Calculated properties

[MACE-MPA-0 (machine-learned potential)] Sc2TiP3 in P-3m1: V/N = 17.3 A^3/atom
[DFT (r2SCAN)] AuCoSn in I4/mmm, under 12 GPa pressure: V/N = 15.8 A^3/atom
[PET-MAD-S 1.6 (machine-learned potential)] AlNb2W12 in I4/m: V/N = 16.1 A^3/atom
[GFN1-xTB (tight binding)] Bi2PbSe2Te2 in P2/m: V/N = 27.9 A^3/atom
[DFT (r2SCAN)] Cd2Hg2S3Se in Pm, -2.25% biaxial strain in the (010) plane: V/N = 26.1 A^3/atom
[DFT (PBEsol)] CoCr2Ir2Ni in Pm: V/N = 11.8 A^3/atom
[HSE06+D3] C6H8N2O2 in P21/c, +1% biaxial strain in the (010) plane: V/N = 8.8 A^3/atom; vs experiment: unstrained C6H8N2O2 (P21/c): volume = 9.31 Å³/atom (293 K, diffraction)
[DFT (PBEsol)] NTi6Y2 in P-3m1, under 1.5 GPa pressure: V/N = 17.9 A^3/atom
[PET-MAD-S 1.6 (machine-learned potential)] CdMgO7Zn5 in R3m: V/N = 12.3 A^3/atom
[HSEsol] ordered Hf0.5Zr0.5TiVRu in P-4m2: V/N = 16.1 A^3/atom
[MS0] In7P4As3 in R3m, R3m order with 43% unlike pairs: V/N = 27.0 A^3/atom
[DFT (PBEsol)] FeO6RuSr2 in C2/m, -0.5% [100] uniaxial strain (remark: doubtful): V/N = 11.5 A^3/atom
[PET-MAD-S 1.6+D3(BJ) (machine-learned potential)] HSScSe in Cmc2_1: V/N = 21.7 A^3/atom
[DFT (PBEsol)] Au4Ni3 in I4/mmm, -2.4% [100] uniaxial strain: V/N = 14.1 A^3/atom
[HSE12] Ag2NbV3W2 in Pmm2, under 3 GPa pressure: V/N = 15.3 A^3/atom
[SevenNet-0 (machine-learned potential)] Ba5Bi2O2 in P4/mmm: V/N = 36.0 A^3/atom